Computed values

We ran PBEsol on tetragonal VAu in P4/nmm (at 8 GPa) and found that its lowest optical-branch frequency at the BZ center (negative for an imaginary mode) is 107.5 1/cm. When Ta3NbTi2C6 in P3m1 is calculated with TPSS, the formation enthalpy is -0.8 eV per atom. When cubic BaGaH5 in F-43m is calculated with PET-OMAD-S+D3(BJ) (machine-learned potential), the atomic volume is 11 Å³ per atom. As measured, YCuS2 (Pnma) has a volume of 21.06 Å³/atom (diffraction). We ran r²SCAN on YCuS2 in P2/m and found that its atomic volume is 20 Å³ per atom. We ran r²SCAN on rhombohedral MgHg6Te7 in R3m (-1.6% uniaxial strain along [0001]) and found that its atomic volume is 35 Å³ per atom. We ran PBEsol on tetragonal Ba4ZnIn in P4/mmm and found that its Voigt–Reuss–Hill shear modulus is 10.38 GPa, its modulus of elasticity (Hill average) is 25.43 GPa, its second-order elastic constant C11 is 32.66 GPa, its second-order elastic constant C12 is 8.93 GPa, its second-order elastic constant C13 is 9.94 GPa and its second-order elastic constant C33 is 19.54 GPa. When trigonal In5AlAs3Bi3 in P3m1 is calculated with r²SCAN, the calculated energy band gap is 0.0 eV. When tetragonal Ag2InBS4 in I-4 (+1% biaxial strain in the (001) plane) is calculated with PET-OMat-S (machine-learned potential), the E_strain is 0.803 meV per atom and the mean in-plane stress (negative in compression) is 0.618 GPa. We ran PBEsol on monoclinic In2SnSe4 in C2/m (remark: without LO-TO splitting) and found that its ω_max(Γ) is 186 1/cm. When Hf3S5Te in P31m is calculated with r²SCAN+rVV10, the formation enthalpy is -1.7 eV per atom. We ran LDA on BaLaCuO4 in I4mm (+3% biaxial strain in the (001) plane) and found that its DOS near E_F (about ±0.2 eV) is 0.238 states/eV per atom. When monoclinic SnGeSi6 in Cm is calculated with r²SCAN+rVV10, the atomic volume is 22 Å³ per atom. When orthorhombic Ga3Al2AsSb4 in Imm2 (-0.75% uniaxial strain along [010]) is calculated with HSE06, the atomic volume is 28 Å³ per atom. We ran PET-OMat-S (machine-learned potential) on tetragonal Ti5WIn2 in I4/mmm and found that its second-order elastic constant C44 is 71.85 GPa, its Poisson's ratio from the Hill-averaged bulk and shear moduli is 0.306, its polycrystalline P-wave velocity is 4.826 km s⁻¹, its transverse elastic wave velocity in the polycrystal is 2.552 km s⁻¹ and its Debye temperature from elastic wave velocities is 324.2 K. We ran PBEsol on CsKAuP in P21/m (at 2 GPa) and found that its lowest optical-branch frequency at the BZ center (negative for an imaginary mode) is 42.03 1/cm. We ran HSE06 on IrPt3 in Pmmm and found that its atomic volume is 15 Å³ per atom.